Crystal & Space group & System & Theory & Remark & Result & lab value \\
\hline
ordered In$_{0.75}$Ga$_{0.25}$N & Pmn2$_1$ & - & r²SCAN & - & average volume per atom 14.4 Å^3/atom & - \\
PtAg3 & I4/mmm & - & r²SCAN & - & mean formation energy of a set of vacancies 1.03 eV & - \\
LaW$_4$B$_4$ (310) surface & P4$_2$/n & - & r²SCAN & - & WF 4.06 eV & - \\
orthorhombic lanthanum gallate & Pnma & element: O, temperature: 1200, vacancies: 2 & PET-MAD corrected by r²SCAN+U, by classical dynamics & - & base-10 logarithm of the oxygen tracer diffusivity D* (or its upper bound) at 1200 K and 2% vacancies on the O sublattice, by MD using a DFT-corrected machine-learning potential -6.18 cm²/s; log σ$_{ion}$ (or upper bound) for O at T = 1200 K and 2% O-site vacancy concentration -0.57 log₁₀ of S/cm; activation energy for O diffusion with 2% O vacancies from MD with a DFT-corrected potential 0.48 eV & - \\
half-Heusler TiRhSn (100) surface & - & - & r²SCAN & - & WF 4.09 eV & - \\
In$_4$GeTe$_4$ & Pa$\bar{3}$ & - & HSE & - & calculated band gap 1.07 eV & - \\
Ca$_3$Sc$_8$ThO$_{16}$ & P2$_1$ & - & r²SCAN & - & average volume per atom 11.9 Å^3/atom & - \\
gallium(III) sulfide (Ga$_2$S$_3$) & I4$_1$/amd & (001) surface plane, alternative termination & r²SCAN & - & γ$_{surf}$ 0.27 J/m2 & - \\
NiNbF$_8$ & P2/c & - & r²SCAN+rVV10 & - & B$_0$ 26 GPa & - \\
ordered Hf$_{0.5}$Ti$_{0.5}$O$_2$ & P2$_1$2$_1$2 & - & r²SCAN & - & formation energy per atom -3.52 eV per atom & HfTiO4 (orthorhombic alpha-PbO2 type, disordered, Pbcn): formation enthalpy -2034 kJ/mol (powder, 298 K, oxide-melt solution calorimetry with tabulated oxide enthalpies) \\
ordered Rb$_{0.25}$K$_{0.25}$Li$_{0.5}$MnAs & P4/nmm & - & r²SCAN & - & elongation ratio of the Wulff shape 1; percentage area of the main crystallographic form in the equilibrium habit 82 % & - \\
Ta$_{36}$TlSi$_{17}$C$_{18}$ (0001) surface & P$\bar{6}$m2 & - & r²SCAN & - & γ$_{surf}$ 2.54 J/m2 & - \\
CsCl-type LuRh & - & - & r²SCAN & - & shear modulus of elasticity 56 GPa; Young's modulus 148 GPa & - \\
Ca4Bi2Al8Te13 & I-4 & - & r²SCAN+rVV10 & - & average volume per atom 33.9 Å^3/atom & - \\
Mg$_3$In$_2$Sn$_3$As$_8$ (111) surface & P$\bar{4}$2m & - & r²SCAN+rVV10 & - & γ$_{surf}$ 0.70 J/m2 & - \\
Zn$_8$B$_{12}$O$_{25}$ & Cm & - & r²SCAN+rVV10 & - & electron polaron level depth (E$_{CBM}$ − ε$_{pol}$) 1.23 eV; energy gain on self-trapping of an excess electron 0.34 eV; E$_{CBM}$ − E$_{level}$ for an electron self-trapped on zinc 1.23 eV & - \\
LaI$_2$Br (011) surface & Cmcm & - & r²SCAN+rVV10 & perhaps lowered by a distortion & γ$_{surf}$ 0.16 J/m2 & - \\
Ni$_2$Cu$_2$Zn$_3$Ge & Pn$\bar{3}$m & - & r²SCAN+rVV10 & - & B$_0$ 160 GPa & - \\
AgCuSiS$_3$ & Cc & - & HSE & - & calculated band gap 2.54 eV & - \\
BaCu$_3$O$_4$ & Cmmm & - & r²SCAN+U+rVV10 & - & average volume per atom 14.7 Å^3/atom & volume 14.80 Å³/atom (diffraction) \\
CaSnF$_6$ & P2$_1$/c & - & r²SCAN & - & DOS effective mass of electrons m$_{de}$ 0.78 m₀; hole density-of-states effective mass 34.79 m₀; smallest splitting between the lowest and next conduction bands near the conduction band minimum 0.68 eV; m*$_e$ along the lightest axis 0.79 m₀; heaviest principal electron mass 0.81 m₀; abs(E$_c$↑ − E$_c$↓) 0.00 eV & - \\
AgAl$_5$Te$_2$Se$_6$ & P2 & - & derived from HSE06, and from the study of doping limits (r²SCAN+rVV10, against HSE06's band edges) & - & separation of the n-type and p-type Fermi-level pinning energies 0.59 eV & - \\
Mo$_3$Ge$_2$N$_2$ & Pbcm & - & r²SCAN & - & magnetic moment 0.03 μB per atom & - \\
monoclinic silver orthovanadate & - & - & r²SCAN+rVV10 & - & energy separation to the next conduction band at the CBM 1.07 eV; minimum splitting between the top two valence bands near the VBM 0.40 eV; lowest hole effective mass in any crystal direction 0.70 m₀; hole effective mass in the heaviest direction 2.83 m₀; splitting between the spin-up and spin-down valence band maxima 0.00 eV; separation ΔE between the top valence band and the next lower band at the hole band edge 0.71 eV & - \\
RhTaO$_4$ & I4$_1$md & - & r²SCAN & - & shear modulus of elasticity 94 GPa; Young's modulus 250 GPa & - \\
Ta$_5$Ag (001) surface & C2/m & - & RPBE & - & RPBE-calculated oxygen adsorption energy ΔE_O* 1.97 eV & - \\
CuZnP & F$\bar{4}$3m & - & GGA-PBEsol & - & formation energy per atom -0.09 eV per atom & - \\
TiAg2Al5 & P4/nmm & - & r²SCAN & - & average volume per atom 15.9 Å^3/atom & - \\
Ti$_4$AgGa$_7$Al$_4$ (211) surface & P4/mmm & - & r²SCAN & - & γ$_{surf}$ 1.25 J/m2 & - \\
In$_2$Zr$_9$N$_9$ & I4/mmm & nonmagnetic calculation & r²SCAN & - & formation energy per atom -1.69 eV per atom & - \\
ReTc3 & P63/mmc & - & r²SCAN & - & average volume per atom 14.3 Å^3/atom & - \\
SrAg$_2$SiS$_4$ & I222 & - & r²SCAN+rVV10 & - & calculated minimum direct band gap 1.48 eV & - \\